Simulation summary

formula; space group; case; theory; remark; average volume per atom [Å³ per atom]; experimental value
Mg2SiGeAs4; I-4, #82; -; B1WC; -; 23.6; -
Sn2Cu2PdAg3; Amm2, #38; -; TM; -; 16.3; -
titanium(III) orthophosphate; Cmcm, #63; -; PET-OMAD-S (machine-learned potential); -; 10.6; volume = 11.09 Å³/atom (diffraction)
Cr3Si-type V3As; -; -; HISS; -; 12.6; -
CaK2IBr3; Cm, #8; -; MS0; -; 35.9; -
CdPbAs2; P-4m2; -; LAK; -; 32.0; -
Heusler ScCu2In; Fm-3m; -1% biaxial strain in the (001) plane; GGA-PBEsol; -; 15.6; unstrained ScCu2In (Fm-3m): volume = 16.09 Å³/atom (diffraction)
ScYS3; C2/m, #12; -; optPBE-vdW; -; 24.0; -
Al2GaBP4; Pmm2, #25; at a pressure of 3 GPa; MS0; -; 17.6; -
CuCoLaLi; C2, #5; -; GGA-PBEsol; -; 18.1; -
Ta2Pd; I4/mmm; -; HSE; -; 16.8; -
cubic perovskite cesium tribromogermanate; -; -; r2SCAN+rVV10; -; 33.1; -
ordered BaSe0.25Te0.75; Pmmm, #47; -; GGA-PBEsol; -; 40.2; -
NbV2ZrN4; P4/mmm, #123; -; GGA-PBEsol; not the ground state; 10.0; -
Al3ZnY2; P63/mmc, #194; -; r2SCAN+D3(BJ)-ATM+SOC; -; 19.6; -
ZnBe3Se4; P-43m, #215; at a pressure of 8 GPa; GFN1-xTB (tight binding); -; 17.1; -
GeHfO4; Cmmm, #65; -; r²SCAN; -; 11.0; GeHfO4 (I41/a): volume = 10.34 Å³/atom (diffraction)
ZrPt2S3Se3; P3m1; -; rVV10; -; 21.7; -
AgPdSn2; P4/mmm; -; GGA-PBEsol; -; 19.8; -
TaGeSe2; P-6m2, #187; -; HISS; -; 21.7; -
ZrSeTe; C2/m; -0.8% uniaxial strain along [100]; r2SCAN+rVV10; -; 28.4; -
TaRhCo; P63/mmc; +1.5% biaxial strain in the (0001) plane; r²SCAN; -; 13.9; -
Pb2SnSiAs4; I-4; -; HISS; -; 27.3; -
ordered Sc0.8Al0.2N; I4/m, #87; -; HISS+SOC; -; 10.7; -